{"compound": "Al6Co2PtRh3", "space_group": "Cmmm", "method": "r2SCAN", "remark": "doubtful: it includes the strain energy of another functional's geometry", "ΔHf [eV/atom]": -0.94}
{"compound": "Ni5SiSe2", "system": "neutral Se vacancy in a sheet, 32-atom cell", "method": "r2SCAN+rVV10", "remark": "doubtful", "WF [eV]": 5.00}
{"compound": "Ge2PtZr2(100) surface", "space_group": "C2/m", "system": "film thickness 8.9 Å", "method": "PBEsol", "average DOS within approximately ±0.2 eV of the Fermi level [states/eV per atom]": 0.710}
{"compound": "NaSSeY(11-20) surface", "space_group": "R3m", "system": "film thickness 8.0 Å", "method": "HISS", "ionization potential [eV]": 5.83}
{"compound": "Al2CaPtZn(100) surface", "space_group": "I4mm", "system": "film thickness 10.3 Å", "method": "HSE06", "remark": "doubtful: it includes the strain energy of another functional's geometry", "surface formation energy [J/m^2]": 1.18}
{"compound": "rhombohedral AlBiO3", "space_group": "R3c", "system": "Cu_Al defect, substituted fraction x = 1/8", "method": "HLE17", "total spin magnetic moment of the cell [Bohr magnetons]": 2.002, "largest on-site spin moment [Bohr magnetons]": 0.797}
{"compound": "MnPt9Sc2", "space_group": "P4/mmm", "system": "neutral Mn_Sc defect, supercell size: 24 atoms", "method": "HSE06", "total spin magnetic moment of the cell [Bohr magnetons]": 16.15, "largest on-site spin moment [Bohr magnetons]": 4.386}
{"compound": "Ni6SnGeSe8", "space_group": "Imm2", "method": "PET-OMat-S (machine-learned potential)", "incompressibility [GPa]": 68}
{"compound": "Po", "space_group": "R-3m", "system": "(10-10) surface, 6.9 Å film", "method": "HSE06", "remark": "doubtful: it includes the strain energy of another functional's geometry", "surface formation energy [J/m^2]": 0.22}
{"compound": "BiPSr2Zn(110) surface", "space_group": "Cmc21", "system": "film thickness 8.5 Å", "method": "MVS", "electron affinity (EA) [eV]": 1.53}
{"compound": "Ag2Al2Cd3HgS8", "space_group": "Pm", "method": "PBEsol", "directionally averaged hole effective mass (harmonic mean) [m_e]": 0.351, "alloy formation enthalpy from the Ama2 parent compounds AgCd2AlS4 and AgHg2AlS4 [meV/atom]": -1.288}
{"compound": "Ba3BrInSe4", "space_group": "Fmmm", "system": "Sb_Se defect, substituted fraction x = 1/16", "method": "r2SCAN+D3(BJ)", "total spin magnetic moment of the cell [Bohr magnetons]": 1, "largest on-site spin moment [Bohr magnetons]": 0.293}
{"compound": "IrTa2W2", "space_group": "I4/mmm", "method": "r2SCAN", "average DOS within approximately ±0.4 eV of the Fermi level [states/eV per atom]": 0.729}
{"compound": "Nb3Sb2Te5", "space_group": "I-43m", "system": "Sn_Sb defect, substituted fraction x = 1/8", "method": "PBEsol", "remark": "doubtful", "total spin magnetic moment of the cell [Bohr magnetons]": 0.123, "largest on-site spin moment [Bohr magnetons]": 0.017}
{"compound": "AlPtTh(10-10) surface", "space_group": "P-62m", "system": "film thickness 12.5 Å", "method": "r2SCAN", "surface formation energy [J/m^2]": 1.57}
{"compound": "As5Ga4In2Sb", "space_group": "Pm", "system": "neutral Ga_As defect (site 3 of 5), supercell size: 48 atoms", "method": "r2SCAN", "theoretical energy separation between the highest filled and lowest empty states [eV]": 0.000}
{"compound": "Cr8N", "space_group": "P42/mnm", "system": "(100) surface, 4.1 Å film", "method": "PBEsol+DMFT", "largest paramagnetic-state d-shell local moment at long times [Bohr magnetons]": 1.048, "maximum equal-time d-shell moment [Bohr magnetons]": 2.422, "effective mass enhancement": 1.728}
{"compound": "Au3Sn2Sr(110) surface", "space_group": "C2/m", "system": "film thickness 9.2 Å", "method": "PET-MAD-S 1.6 (machine-learned potential)", "surface formation energy [J/m^2]": 0.65}
{"compound": "AgAl7Ca2", "space_group": "P4mm", "system": "neutral Ca_Al defect (site 1 of 5), 40-atom cell, μi = μi(pure element)", "method": "PBEsol", "formation energy [eV]": 1.90}
{"compound": "Ba6Mg7", "space_group": "R-3m", "system": "Pb substituting for Mg (3-fold site), 1 in 14", "method": "PBEsol", "average DOS within approximately ±0.4 eV of the Fermi level [states/eV per atom]": 1.031}
{"compound": "SiTaV(001) surface", "space_group": "Pnma", "system": "film thickness 11.8 Å", "method": "PET-OMat-S (machine-learned potential)", "surface formation energy [J/m^2]": 2.75}
{"compound": "Ba2HoNbO6", "space_group": "Fm-3m", "method": "r2SCAN", "largest on-site spin moment [Bohr magnetons]": 3.912}
{"compound": "tetragonal NbO4Y(001) surface", "system": "film thickness 8.2 Å", "lab value": "bulk NbO4Y (monoclinic fergusonite, C2/c): band gap = 4.55 eV (powder, UV-vis diffuse reflectance)", "method": "r2SCAN", "theoretical Eg (direct) [eV]": 4.307}
{"compound": "BiCo2O6(11-20) surface", "space_group": "P-31m", "system": "film thickness 7.3 Å", "method": "r2SCAN", "average DOS within approximately ±0.2 eV of the Fermi level [states/eV per atom]": 0.263, "spin polarisation near the Fermi level [%]": -75.54, "largest on-site spin moment [Bohr magnetons]": 2.041}
{"compound": "Ir3Ru2Zn(110) surface", "space_group": "P4/mmm", "system": "film thickness 5.7 Å", "method": "HSE06", "WF [eV]": 5.03}
{"compound": "Ag2CaGaS4(100) surface", "space_group": "I-42m", "system": "film thickness 16.9 Å", "method": "r2SCAN", "surface formation energy [J/m^2]": 0.42}
{"compound": "half-Heusler BiPdY", "space_group": "F-43m", "system": "neutral Y_Bi defect, supercell size: 24 atoms", "method": "optB88-vdW", "theoretical energy separation between the highest filled and lowest empty states [eV]": 0.000}
{"compound": "Sr2CaLaIr", "space_group": "P4/mmm", "system": "neutral Ir vacancy, 30-atom cell", "method": "PBEsol", "average DOS within approximately ±0.4 eV of the Fermi level [states/eV per atom]": 0.926}
{"compound": "HfMoSi", "space_group": "P-62m", "system": "(10-10) surface, 6.1 Å film", "method": "HSE06", "remark": "doubtful: it includes the strain energy of another functional's geometry", "surface formation energy [J/m^2]": 2.56}
{"compound": "BaBiBO4", "space_group": "C2/m", "system": "(110) surface, 9.5 Å film", "method": "HSE03", "electron affinity (EA) [eV]": 2.37}
{"compound": "MgRhRuZr", "space_group": "P4mm", "system": "Cu_Mg defect, substituted fraction x = 1/8", "method": "PET-OMat-S (machine-learned potential)", "ΔE_sub [eV]": 1.19}
{"compound": "ordered Ta0.25Nb0.75Ru3", "space_group": "Im-3m", "method": "GAM", "theoretical VBM–CBM gap [eV]": 0.00}